DFT results

ordered In0.25Ga0.25Al0.5P [R3m]
functional: GGA-PBEsol
hole conductivity effective mass (directional harmonic mean): 0.299 m0

ordered Ga0.5Al1.5NP [P3m1]
functional: HSE
remark: without LO-TO splitting
highest-frequency Γ mode without LO–TO splitting: 731 cm⁻¹

HgO2Sr [P63/mmc]
functional: rVV10
mean atomic volume: 20.8 Å³ per atom
experiment: HgO2Sr (P3221): volume = 20.14 Å³/atom (diffraction)

GaIr3 [I4/mcm]
functional: r²SCAN
remark: without LO-TO splitting
highest-frequency Γ mode without LO–TO splitting: 276 cm⁻¹

Zr3STe5 [P3m1]
functional: rVV10
lowest zone-centre optic mode frequency (negative when imaginary): 20.05 cm⁻¹

Ru2Ge3 [P-4c2], +3% biaxial strain in the (001) plane, other dimensions held
functional: GGA-PBEsol
remark: without LO-TO splitting
highest-frequency Γ mode without LO–TO splitting: 297 cm⁻¹

HfNbRuN3 [P312]
functional: PET-OMat-S (machine-learned potential)
lowest zone-centre optic mode frequency (negative when imaginary): -38.07 cm⁻¹

Cd4In2S8Zn [I-4m2]
functional: GGA-PBEsol
CBM effective mass: 0.15 m0